DFT-r2SCAN gives CaLaFeTiO6 [F-43m] a largest local magnetic moment (spin contribution) of 4.098 Bohr magnetons.

Experiment gives Li2MgMn3O8 (cation-ordered cubic spinel, P4332) an ordered moment of 3 μB (powder, for Mn, 1.8 K, SQUID magnetisation isotherm up to 7 T). PW91 predicts that Li2MgMn3O8 [R-3m, #166] has a largest local magnetic moment (spin contribution) of 2.771 Bohr magnetons.

Experimentally, CuCr2O4 (Fddd) has an ordered moment of 2.61 μB (for Cr, 2 K, neutron powder diffraction). DFT (LDA) gives CuCr2O4 [Fd-3m] a largest local magnetic moment (spin contribution) of 2.137 Bohr magnetons.

DFT-PBEsol predicts that Ti3Ag [Pm-3m, #221] (+1% (001) biaxial strain) (remark: doubtful: differences from other cells or methods may come from unequal k-meshes, smearings or other settings) has a largest local magnetic moment (spin contribution) of 0.001 Bohr magnetons.